Calculated properties

crystal; symmetry; system; experimental value; functional; remark; result
hexagonal niobium tungsten molybdenum sulfide (NbW2MoS8); P-6m2; -; -; GFN1-xTB (tight binding); -; volume per atom 17.0 A^3/atom
L12 NaPb3; -; -; volume 28.93 Å³/atom (diffraction); PBEsol; -; volume per atom 28.4 A^3/atom
La2BiFeO6; P-6m2; -; -; PBE; -; "N(E) within ~0.2 eV of EF 0.295 states/eV per atom; electron spin polarization in an energy window around EF 0.72 %; max. atomic spin moment ms 3.438 μ_B"
tetragonal zircon BiVO4; I41/amd; at 3 GPa; BiVO4 (I41/amd) at ambient pressure: volume 14.63 Å³/atom (diffraction); PBEsol; -; volume per atom 13.9 A^3/atom
monoclinic ordered CdSe0.75Te0.25; Cm; -; -; Stillinger-Weber (force field); -; volume per atom 29.2 A^3/atom
monoclinic GeSi2N4; Pm; -0.8% biaxial strain in the (001) plane; -; PBE; -; "hole effective mass (harmonic mean over directions) 1.245 mₑ; strain energy Es 1.906 meV atom⁻¹; mean in-plane normal stress in the tension-positive convention -3.273 GPa"
tetragonal BaPd2PGe; P4mm; -; -; rVV10; -; computed E_gap 0.00 eV
rhombohedral ordered Cd0.5Hg0.5S; R3m; +2.4% biaxial strain in the (0001) plane; -; Stillinger-Weber (force field); -; "strain energy Es 10.98 meV atom⁻¹; mean in-plane normal stress in the tension-positive convention 2.848 GPa"
Rb2NiTe2; Immm; +2% uniaxial strain along [010]; -; PBE; -; "unit-cell edge length a 3.899 angstrom; lattice parameter b 8.345 angstrom; c-axis length 10.85 angstrom; density 4.561 g/cm³; average nearest-neighbor distance 3.012 angstrom; d_min(Rb–first shell) 3.686 angstrom"
HfZr2SiO8; Cm; -; -; SCAN; doubtful; me* 0.98 mₑ
trigonal Sn4NbS2Se8; P-3m1; at 6 GPa; -; PBE+D3(BJ); -; "unit-cell edge length a 3.646 angstrom; c-axis length 27.85 angstrom; density 6.543 g/cm³; average nearest-neighbor distance 2.628 angstrom; average distance from the Nb site to its 6 nearest neighbors 2.620 angstrom"
cubic Ti2C; -; -3% biaxial strain in the (001) plane, other dimensions held; -; PBE; -; "N(E) within ~0.4 eV of EF 0.555 states/eV per atom; strain energy Es 25.60 meV atom⁻¹; mean in-plane normal stress in the tension-positive convention -10.70 GPa"
CuTaS3; Pnma; +1% biaxial strain in the (001) plane; -; SevenNet-0 (machine-learned potential); -; "strain energy Es 0.871 meV atom⁻¹; mean in-plane normal stress in the tension-positive convention 0.693 GPa"
monoclinic zinc manganese iron oxide (Zn2MnFe3O8); C2/m; -; -; PBE+U; -; volume per atom 11.1 A^3/atom
Cr2BiBr2I; Pmm2; -; -; r2SCAN+rVV10; -; "N(E) within ~0.2 eV of EF 0.381 states/eV per atom; electron spin polarization in an energy window around EF 84.63 %; max. atomic spin moment ms 3.703 μ_B"
L10 NiCu; -; -2.4% biaxial strain in the (001) plane, other dimensions held; -; PBE; doubtful; N(E) within ~0.2 eV of EF 1.040 states/eV per atom
monoclinic GeSi2O6; C2; +2.4% uniaxial strain along [100]; -; PBEsol; -; me* 0.53 mₑ
YTiAl2O6; I-42m; -; -; PBE; -; formation enthalpy -2.94 eV per atom
trigonal Hf-Nb-Fe compound Hf3NbFe8; P3m1; +1.6% uniaxial strain along [0001]; -; LAK; -; "N(E) within ~0.4 eV of EF 0.516 states/eV per atom; electron spin polarization in an energy window around EF 17.86 %; max. atomic spin moment ms 2.670 μ_B"
orthorhombic Ge5Si; Imm2; +1.5% biaxial strain in the (001) plane; -; HSE06@PBE; -; computed lowest direct bandgap 0.850 eV
tetragonal K2MgF2Cl2; I4/mmm; -; -; PET-MAD-S 1.6 (machine-learned potential); -; volume per atom 23.3 A^3/atom
tetragonal tantalum tungsten carbide (TaWC2); P4/mmm; on the lattice of TaNbC2; -; PET-OMat-S (machine-learned potential); -; "single-crystal elastic constant C44 127.9 GPa; Poisson's ratio νH in the Hill approximation 0.262; vL (polycrystal) 5.803 km s⁻¹; transverse elastic wave velocity in the polycrystal 3.298 km s⁻¹; Debye temperature from elastic constants 486.1 K"
VCoAg; Imm2; -; -; LAK; doubtful; "N(E) within ~0.2 eV of EF 0.942 states/eV per atom; mean Fermi velocity ⟨vF⟩ 1.867 10⁵ m/s"
rhombohedral lithium vanadium oxide (LiVO2); R-3m; -3% uniaxial strain along [0001]; -; r2SCAN; -; "N(E) within ~0.2 eV of EF 0.508 states/eV per atom; mean Fermi velocity ⟨vF⟩ 2.874 10⁵ m/s; strain energy Es 6.796 meV atom⁻¹; longitudinal stress in uniaxial tension (+) or compression (−) -8.219 GPa"